HfTaNbC3 in P3m1, +2.4% biaxial strain parallel to (11-20), zero out-of-plane strain | vdW-DF | density of states within about 0.2 eV of the Fermi energy: 0.301 states/eV per atom
FrKBr2 in R-3m | PBEsol | ε(0): 5.9
ordered Ba0.75Sr0.25 in Pm-3m | PBEsol | density of states within about 0.2 eV of the Fermi energy: 1.734 states/eV per atom | ⟨vF⟩: 2.253 10⁵ m/s | free-carrier plasma energy averaged over all directions: 2.373 eV | direction-averaged ρλ: 22.75 10⁻¹⁶ Ω m²
C11b Ti2Pd | optB86b-vdW | average volume per atom: 15.8 Å^3/atom; vs observed: volume 16.00 Å³/atom (diffraction)
Sr4ZnAu in P4/mmm | PET-OMat-S (machine-learned potential) | lowest Γ-point phonon frequency excluding acoustic modes (imaginary reported as negative): 30.40 cm⁻¹
ordered InP0.75Sb0.25 in I-42m | GFN1-xTB (tight binding) | lowest Γ-point phonon frequency excluding acoustic modes (imaginary reported as negative): 26.33 cm⁻¹
AgTlSnF6 in P312 | PBEsol | ε(0): 8.1
Sc2PSe in P4/mmm, on the lattice of Sc2AsSe | HSEsol | calculated energy band gap: 0.00 eV
Hf3ZrGe4Sb4 in I4mm, at 1 GPa | r2SCAN | volume change: -0.924 %
LaCo2Al2B in P4/mmm | PBEsol+DMFT | largest paramagnetic-state d-shell local moment at long times: 0.348 μB | maximum short-time (τ = 0) d-shell moment: 1.411 μB | effective mass enhancement: 1.528
GaAl2BP4 in P3m1 | r2SCAN | average volume per atom: 18.2 Å^3/atom
LuTaS4 in P2/c | PBEsol | bulk modulus K: 83 GPa
Sr2Ru4Si2AsP in Amm2, -2% uniaxial strain along [010] | MACE-MPA-0 (machine-learned potential) | energy difference ΔE with respect to the unstrained lattice: 5.436 meV atom⁻¹ | applied uniaxial stress (σ > 0 for tension): -4.696 GPa
15R-ZnS in R3m, +4.5% biaxial strain in the (0001) plane | r2SCAN | ρ: 3.882 g/cm3 | mean distance to the closest neighbouring atom: 2.347 Å | shortest S nearest-neighbour distance: 2.344 Å | maximum first-shell S–neighbour separation r_max: 2.400 Å | out-of-plane strain normal to (0001): -2.546 %; vs observed: unstrained ZnS (phase not stated): density 4.079 g/cm³ (300 K)
InAlO3 in R3m, uniaxial strain ∥ [11-20]: +1.5% | r2SCAN | calculated energy band gap: 2.83 eV
Sr2LaAgF8 in I4/mmm | RS-DDH | calculated min. direct gap: 7.974 eV
L12 TiCo3, (001) in-plane biaxial strain of +1.5% | PBEsol | density of states within about 0.2 eV of the Fermi energy: 1.259 states/eV per atom | ⟨vF⟩: 2.310 10⁵ m/s | spin polarisation near the Fermi level: -54.19 % | largest single-site spin moment (m_max): 1.087 μB | energy difference ΔE with respect to the unstrained lattice: 3.566 meV atom⁻¹ | mean in-plane normal stress in the tension-positive convention: 3.396 GPa
SrMgCdAs2O8 in R3 | AM05 (remark: doubtful) | direction-averaged hole mass mh (harmonic mean): 3.728 m_e
Al4N3P in P3m1, pressurized to 3 GPa | TM | average volume per atom: 12.2 Å^3/atom
K4SiGeAs4 in I222 | ωB97X | calculated min. direct gap: 6.085 eV
Sn3Si11 in R3m, at the lattice parameters of Ge3Si11 | HSE06 (remark: doubtful) | calculated min. direct gap: 0.924 eV
LaZrPd2Sb2 in P-3m1 | PBEsol | bulk modulus K: 104 GPa
V4AuC2P in P-6m2 | PBEsol+DMFT | largest paramagnetic-state d-shell local moment at long times: 0.229 μB | maximum short-time (τ = 0) d-shell moment: 1.796 μB | effective mass enhancement: 1.216
ordered MgS0.8Se0.2 in R3m | HSE03 | calculated energy band gap: 3.52 eV
K2TeBr4I2 in I4/m | PET-MAD-S 1.6 (machine-learned potential) | ΔHf: -1.20 eV atom⁻¹
MgGeN2 in R3m, +1% uniaxial strain along [0001] | r2SCAN50 | average volume per atom: 11.5 Å^3/atom
orthorhombic osmium diboride in Pmmn, (001) in-plane biaxial strain of +2% | r2SCAN | lattice parameter a: 2.932 Å | unit cell dimension b: 4.777 Å | c: 4.044 Å | ρ: 12.42 g/cm3 | mean distance to the closest neighbouring atom: 1.971 Å | shortest Os nearest-neighbour distance: 2.165 Å; vs observed: OsB2 (Pmmn): a = 4.684, b = 2.871, c = 4.075 Å (on the paper's own axes); unstrained OsB2 (Pmmn): density 12.828 g/cm³ (X-ray)
Hf2TaSe3Te3 in P3m1, (0001) in-plane biaxial strain of -4.5% | r2SCAN+D3(BJ) | out-of-plane strain normal to (0001): 2.120 %
LaHfNbO6 in P-31c, +1% biaxial strain parallel to (0001), zero out-of-plane strain | PBEsol | ε(0): 34.3
half-Heusler TiCoAs, pressurized to 16 GPa | PBEsol (remark: without LO-TO splitting) | top zone-centre optical mode: 334 cm⁻¹
B1 baria, (001) in-plane biaxial strain of -0.5% | HSE06 | calculated min. direct gap: 3.229 eV; vs observed: unstrained BaO (NaCl type, Fm-3m): smallest direct gap 3.98 eV (single crystal, 2 K, direct gap at X point)
CuPN2 in I-42d, (110) in-plane biaxial strain of -1.6% | r2SCAN+D3(BJ) | lowest Γ-point phonon frequency excluding acoustic modes (imaginary reported as negative): 114.4 cm⁻¹ | ⟨ε∞⟩: 6.053 | directionally averaged long-wavelength refractive index: 2.460